When galena (lead(II) sulfide) is calculated with DFT (PBE), the volume is 27.2 Å³ per atom. As measured, PbS (Fm-3m) has a volume of 25.86 Å³/atom (120 K, diffraction).

When Br substituting for S (site 2 of 4) in W3MoS4Te4 (Pm) (1 in 8) is calculated with r2SCAN meta-GGA, the density of states within about 0.4 eV of the Fermi level is 0.263 states/eV per atom.

When a 2D form of MoReS3Se (Pm) (1 ML) is calculated with rev-vdW-DF2 (remark: doubtful: it includes the strain energy of another functional's geometry), the formation energy is -0.56 eV per atom.

We ran PET-MAD-S 1.6 (machine-learned potential) on SnCdSeTe (R3m) and found that its formation energy is -0.43 eV per atom.

When a neutral titanium-site vacancy (V(Ti)) in Ba2ZrTiO6 (Fm-3m) (vs. pure elements, 40 atoms/cell) is calculated with PET-OMat-S+D3(BJ) (machine-learned potential), the formation energy is 15.09 eV.

We ran DFT (PBE) on a neutral selenium-site vacancy (V(Se)) (site 5 of 7) in W3MoSe7Te (Cm) (vs. pure elements, 24 atoms/cell) (remark: doubtful: it includes the strain energy of another functional's geometry) and found that its formation energy is 3.23 eV.

We ran PBE0@PBE on the (010) facet of InGa4AlN6 (Cm) (14.7 Å thick layer) and found that its computed band gap is 3.58 eV.

We ran DFT (PBEsol) on substitutional gold (Au(Mg)) in Mg (magnesium metal) (Fm-3m) (substitution level 1/27) and found that its density of states within about 0.4 eV of the Fermi level is 0.467 states/eV per atom.

We ran r2SCAN meta-GGA on the (100) facet of Li3In (I4/mmm) (6.3 Å thick layer) and found that its density of states within about 0.2 eV of the Fermi level is 0.423 states/eV per atom.

When the (010) surface of SnSi3 (Fmm2) (9.7 Å film, hydrogen-capped) is calculated with HSE06@PBE, the computed smallest direct gap is 1.534 eV.

We ran r2SCAN+D3(BJ) on RbKZn2F6 (Fm-3m) and found that its mean electron effective mass is 0.45 electron masses.

When lead at the bismuth position (Pb(Bi)) (site 1 of 2) in a sheet of Bi2InSbTe6 (substitution level 1/4) is calculated with PBE+D3(BJ) (remark: doubtful), the work function is 5.04 eV.

When the (100) surface of In5As4Sb (I-4m2) (4.4 Å film) is calculated with DFT-LDA, the electron affinity is 3.81 eV.

We ran PET-OMat-S (machine-learned potential) on WTa (Ama2) and found that its formation energy is 0.06 eV per atom.

We ran DFT-LDA on the (010) facet of Nb2S5 (Pmmn) (7.5 Å thick layer) and found that its surface energy is 0.61 J/m².

When the (10-10) surface of hexagonal InGaO3 (P63/mmc) (8.6 Å film) is calculated with PET-OMat-S (machine-learned potential), the surface energy is 0.85 J/m².

When ordered LiSe0.25S0.75 (P3m1) is calculated with PET-OMat-S (machine-learned potential), the formation energy is -0.93 eV per atom.

When the (100) facet of C11b tungsten disilicide (9.7 Å thick layer) is calculated with DFT (PBE), the work function is 4.91 eV. In experiments on WSi2 (I4/mmm), the work function is 4.62 eV.

When the (11-20) facet of Sr2H3I (P-3m1) (6.4 Å thick layer) is calculated with DFT (PBE), the ionization potential is 3.94 eV.

We ran DFT (PBEsol) on the (110) facet of B2 LiPd (8.3 Å thick layer) and found that its work function is 3.94 eV.

When the (10-10) surface of Mg3SeTe2 (P63mc) (3.9 Å film) is calculated with HSE06@PBE, the electron affinity is 2.80 eV.

We ran Stillinger-Weber (force field) on Zn3SeTe2 (P3m1) and found that its bulk modulus is 69 GPa.

We ran r2SCAN+D3(BJ) on a 2D form of Bi3SbSe3Te3 (Cm) (1 ML) and found that its computed band gap is 1.11 eV.

When the (11-20) facet of InAlPSb (R3m) (8.5 Å thick layer) is calculated with revPBE, the electron affinity is 3.89 eV.